* intermetallic Ba₂Ir₃Ag in R-3m, (0001) facet: r2SCAN E_surf 0.68 J m⁻²
* La₃Ni₇B₂ (lanthanum nickel boride) in R-3m: r2SCAN volume 14.1 Å³/atom
* MgNi₄P₂ (magnesium nickel phosphide) in P4₂/mnm: r2SCAN volume 12.0 Å³/atom
* CuCrO₄ (copper chromium oxide) in Cmcm: r2SCAN+U total magnetic moment per atom 0.00 μB per atom
* MgO/NiO/MgO/Ag(100) slab (ε = −0.3%): our DFT code (r2SCAN) electron work function 2.80 eV, E_ordering 140 meV, thickness-integrated film stress 1.63 N/m, interfacial work of separation 0.604 J m⁻²
* ZnSnF6 in R-3, (01-12) surface, another cut: rev-vdW-DF2 (remark: may be polar) E_surf 1.49 J m⁻²
* negatively charged NV center in diamond with a cap germanium atom at a strain of (−1.6, +0.1, −0.5)%: our DFT code (PBE, 216 sites) axial zero-field splitting (ZFS) constant D 2226 MHz
* CsCu₂Se₂ (cesium copper selenide) in I4/mmm, (103) facet: PBE work function 4.04 eV
* LiAgF₆ (lithium silver fluoride) in R-3: r2SCAN+rVV10 volume 11.4 Å³/atom
* ScNi₃Ru₃P₄ (scandium nickel ruthenium phosphide) in P-6m2, (10-11) facet: PET-MAD (on structures that it relaxed, not DFT) energy barrier for dissociating gaseous CO on the surface from a machine learning force field (MLFF), with structures optimised by the same model 0.00 eV, energy barrier for CO(ads) dissociation from a machine learning force field (MLFF), with structures optimised by the same model 1.55 eV
* polycrystal of Ag + 0.8% Hf with 25 nm grains separated by Σ5(310) boundaries: VASP (PBEsol) with Borisov's relation silver activation energy at the solute coverage after annealing 0.428 eV, solute concentration within the grains 0.527 at%, segregation energy E_seg -0.312 eV
* solid solution of 10 mol% AlSb in GaSb, Zn-doped at a level of 10^18.5 cm⁻³, after growth at 525 °C with anion share 1: VASP (PBEsol with hybrid band edges) log₁₀ of the free-hole density nh in cm⁻³ 18.50, base-10 logarithm of the equilibrium solubility in cm⁻³ 20.29, dopant supersaturation -0.687 eV
* 1T-Sc₂CCl₂: r2SCAN+rVV10 total magnetic moment per atom 0.00 μB per atom
* Ca₂TiSnO₆ (calcium titanium tin oxide) in P2₁/c: r2SCAN ΔHf -2.96 eV/atom
* HF + CF₃COOH (T = 120 °C, p = 20000 Pa): PySCF (B3LYP, small basis) (remark: the pressure is the additive's, beside 1,000 Pa of HF) transition state energy ETS with the helper molecule on nitride -0.44 eV, additive-assisted fraction of nitride ER 1, co-reactant-assisted TS energy on oxide 0.11 eV, log10 of the nitride etch rate in nm/min 0.42, decimal logarithm of the selectivity in favour of nitride 6.67
* LaCrGe₃ (lanthanum chromium germanide) in P6₃/mmc: PBE total magnetic moment per atom 0.25 μB per atom [experiment: saturation moment per atom = 0.25 μB (hexagonal)]
* IrGeAs in Pmn21: r2SCAN total magnetic moment per atom 0.00 μB per atom
* SbTe₃ in C2: r2SCAN+rVV10 exfoliation energy 22.2 meV/Å^2, exfoliation energy excluding the vdW contribution 7.3 meV/Å^2
* Ca₂ErH₃ (calcium erbium hydride) in P3m1: r2SCAN volume 18.8 Å³/atom
* KPaO₃ (potassium protactinium oxide) in Pm-3m: HSE06 calculated min. direct gap 5.38 eV
* Pt3Pb2 in P-3m1: r2SCAN+rVV10 total magnetic moment per atom 0.00 μB per atom
* ScB₆S₄ in R-3, (11-20) facet: r2SCAN E_surf 0.70 J m⁻²
* MoS2, doped with 10^19 cm⁻³ Nb, grown at 900 °C with anion share 0.4 and 10^−3.5 bar of hydrogen, annealed at 425 °C: our DFT code (r2SCAN) (remark: hydrogen from H2 or its compound with the anion, whichever gives it the lower chemical potential) log₁₀ of the free-hole density nh in cm⁻³ 18.46, base-10 logarithm of the equilibrium solubility in cm⁻³ 20.45, dopant supersaturation -0.749 eV
* Sm₂Bi₄O₉ (samarium bismuth oxide) in Ibam: r2SCAN ρ 8.13 g cm⁻³, ΔE vs. competing phases -7 meV/atom
* LaSCl in R-3m: r2SCAN+rVV10 total magnetic moment per atom 0.00 μB per atom
* CsPa2Sc2As5 in R-3m, (0001) surface: PBE E_surf 0.31 J m⁻²
* Fe₂AlSi₃ (iron aluminum silicide) in P4/nmm, (001) facet: RPBE (remark: on (001), nearest to Al) DFT-RPBE H₂ dissociation barrier starting from the gas-phase molecule 0.06 eV, H₂ dissociation TS energy (RPBE) 0.06 eV
* ErAl2Ge2 in P-3m1: r2SCAN ρ 6.01 g cm⁻³, ΔE vs. competing phases -10 meV/atom, DOS at EF 0.28 per eV per atom [experiment: density = 6.032 g/cm³ (Al2CaSi2 type, X-ray density, powder XRD Rietveld)]
* Sr₂Ca₉O₁₁ (strontium calcium oxide) in P-1: r2SCAN total magnetic moment per atom 0.00 μB per atom
* HfO2: monoclinic HfO2 with 1 Ti added, and 1 Hf and 1 O removed, structure 5ac657: our DFT code (PBEsol) energy change from the start -0.63 eV
* PtCdSi (platinum cadmium silicide) in F-43m: r2SCAN ΔHf -0.22 eV/atom
* La₂S₃ (lanthanum sulfide) in Pnma: HSE06 calculated min. direct gap 1.73 eV [experiment: La2S3 (γ, Th3P4-defect structure, I-43d): optical gap = 2.8 eV]